Computed values

Within HSE06, Pd$_3$Mn in R$\bar{3}$m is found to have a volume of 15.1 Å³ per atom. As measured, Pd3Mn (I4/mmm) has a volume of 14.83 Å³/atom (diffraction).
NiIrZrMg in F$\bar{4}$3m was studied in LDA, where its volume equals 15.1 Å³ per atom.
Within MACE-MPA-0 (machine-learned potential), Mo$_5$NbZr$_2$ in C2/m is found to have a volume of 17.4 Å³ per atom.
SnZn$_2$S$_2$Se in P3m1 was studied in r²SCAN, where its volume equals 25.8 Å³ per atom.
Pt$_2$ZrS$_2$Se$_4$ in P3m1 was studied in SCAN+rVV10, where its volume equals 21.6 Å³ per atom.
Within OFR2, Sn$_5$Mg in P$\bar{6}$2m (+2.25% uniaxial strain parallel to [0001]) is found to have a volume of 25.6 Å³ per atom.
SrNiLiGa in R3m was studied in r2SCAN+rVV10, where its volume equals 20.6 Å³ per atom.
AuPdNb$_6$ in Pm$\bar{3}$ was studied in r²SCAN, where its volume equals 17.5 Å³ per atom.
Within HSE06, Si4C3Ge in I-42m (at 2.5 GPa) is found to have a volume of 12.3 Å³ per atom.
TaSe$_2$H in Cm was studied in r2SCAN+D3(BJ), where its volume equals 16.8 Å³ per atom.
Within PBEsol, WGe$_2$ in Fddd is found to have a volume of 15.0 Å³ per atom.
Within optB86b-vdW, AlWMoTi$_3$ in I4/mmm is found to have a volume of 15.9 Å³ per atom.
Within HSE03, AlIn2Se2P2 in C2/m is found to have a volume of 22.2 Å³ per atom.
Within PBEsol, Ni$_4$Mn$_4$Fe in I4/mmm (remark: not the ground state; doubtful) is found to have a volume of 10.4 Å³ per atom.
Within OFR2, Ga$_2$Ir$_2$Sc in I4/mmm is found to have a volume of 16.7 Å³ per atom.
NbHf$_2$TiC$_4$ in Pmm2 was studied in PBEsol, where its volume equals 11.3 Å³ per atom.
Within HSE06, Y$_3$C$_2$ in C2/m is found to have a volume of 21.4 Å³ per atom.
Within HISS, B20 PtAl in P213 is found to have a volume of 14.3 Å³ per atom.
CaPtCuGe2 in I-4m2 was studied in r²SCAN, where its volume equals 18.1 Å³ per atom.
PtS$_2$Cl$_6$ in P$\bar{1}$ (under an applied pressure of 6 GPa) was studied in rVV10, where its volume equals 20.9 Å³ per atom.
Within BEEF-vdW, SnGe3Se4 in P3m1 (remark: doubtful: it relaxed to a cell whose proportions differ from the given one's by over 8%) is found to have a volume of 30.1 Å³ per atom.
Cu$_2$Pd in C2/m (-1.2% uniaxial strain parallel to [100]) was studied in MEAM (force field), where its volume equals 12.2 Å³ per atom.
Ca$_3$SeC$_3$ in P$\bar{6}$m2 was studied in r²SCAN, where its volume equals 19.0 Å³ per atom.
Within BEEF-vdW, Mg$_3$BaO$_4$ in Cmmm is found to have a volume of 12.8 Å³ per atom.
Within HSE06, cubic antiperovskite Sr$_3$GeO is found to have a volume of 25.7 Å³ per atom. Measurements on Sr3GeO (Pnma) find a volume of 25.73 Å³/atom (diffraction).
Within HSE06, SnSi in Amm2 is found to have a volume of 27.0 Å³ per atom.
InLu$_3$C$_6$N$_{12}$ in R3 was studied in r2SCAN+SOC, where its volume equals 14.9 Å³ per atom.
Within PBEsol, SnAg$_2$MgS$_4$ in I$\bar{4}$2m is found to have a volume of 23.2 Å³ per atom.
Within r2SCAN+D3(BJ)-ATM, CuTa$_5$ in Cmmm is found to have a volume of 17.0 Å³ per atom.
Ba$_4$As$_2$HBr in R$\bar{3}$m (+3% (0001) biaxial strain) was studied in SevenNet-0 (machine-learned potential), where its volume equals 36.0 Å³ per atom.
AlB$_2$ in P6/mmm (+2.4% uniaxial strain parallel to [11$\bar{2}$0]) was studied in SG4, where its volume equals 8.6 Å³ per atom.
zinc-blende InN (-1.6% (001) biaxial strain) was studied in AM05, where its volume equals 15.8 Å³ per atom. Measurements on unstrained InN (P63mc) find a volume of 15.39 Å³/atom (diffraction).